With BLYP, we obtain for CrN (I4/mmm) a mean atomic volume of 9 A^3/atom. Measurements on CrN (Fm-3m) find a volume of 8.92 Å³/atom (diffraction).
Calculations on rutile WO2 (P42/mnm, tetragonal) with GGA-PBEsol yield an electronic density of states near the Fermi level (within about 0.2 eV) of 0.252 states/eV per atom.